Calculated properties

HSE06 predicts that the (001) surface plane of orthorhombic inverse perovskite Sr$_{3}$SiO (7.0 Å thick) has a calculated minimum vertical band gap of 0.504 eV. In experiments on bulk Sr3SiO (Pnma), the band gap is 0.84 eV (powder, diffuse reflectance).
HISS gives the (11-20) surface of CdHg2Zn2Se5 (R3m) (6.3 Å film) a calculated minimum vertical band gap of 2.352 eV.
SG4 gives the (100) surface plane of alpha-vanadium pentoxide (Pmmn) (3.5 Å thick) a calculated minimum vertical band gap of 2.577 eV. Experimentally, bulk V2O5 (Pmmn) has a smallest direct gap of 2.3 eV (powder, diffuse reflectance).
optB88-vdW gives the (11$\bar{2}$0) surface plane of ilmenite-type zinc metasilicate (R$\bar{3}$) (9.5 Å thick) a calculated minimum vertical band gap of 3.081 eV.
r2SCAN gives LaSrAsS (R3m) a calculated minimum vertical band gap of 1.304 eV.
sX-LDA predicts that the (11$\bar{2}$0) surface plane of Al$_{2}$In$_{2}$P$_{3}$As (P3m1) (6.1 Å thick) has a calculated minimum vertical band gap of 1.552 eV.
HSE06+D3(BJ) gives a sheet of Mo$_{2}$WSe$_{4}$Te$_{2}$ (Cm) (2 ML) a calculated minimum vertical band gap of 1.283 eV.
HSE06 gives the (010) surface plane of Ca$_{3}$SrGe$_{2}$ (Pmc2$_{1}$) (9.0 Å thick) a calculated minimum vertical band gap of 0.397 eV.
HSEsol predicts that the (11-20) surface of MgHg3Te4 (R3m) (4.6 Å film) has a calculated minimum vertical band gap of 2.239 eV.
HSE06 gives the (010) surface plane of PdTl$_{2}$ClBr$_{3}$ (Amm2) (15.2 Å thick) a calculated minimum vertical band gap of 2.236 eV.
HSE06 gives the (010) surface plane of Bi$_{4}$Sc$_{2}$Ba$_{3}$ (C2/m) (9.9 Å thick) a calculated minimum vertical band gap of 0.668 eV.
HSE12s predicts that the (100) surface plane of Al$_{2}$InAs$_{3}$ (Cmc2$_{1}$) (12.3 Å thick) has a calculated minimum vertical band gap of 2.424 eV.
HSE06 predicts that a (100) film of BaAl2S4 (about 8 Å thick (on the ordered crystal's own axes)) has a calculated minimum vertical band gap of 4.581 eV.
HSE06 predicts that the (10$\bar{1}$0) surface plane of BiCa (P6$_{3}$/mmc) (4.2 Å thick) (remark: doubtful) has a calculated minimum vertical band gap of 0.793 eV.
HSE06 predicts that the (110) surface plane of ZnSr$_{2}$PAs (Cmc2$_{1}$) (4.1 Å thick) has a calculated minimum vertical band gap of 1.653 eV.
GAM predicts that yttrium pentaphosphide (P2$_{1}$/m) has a calculated minimum vertical band gap of 1.101 eV.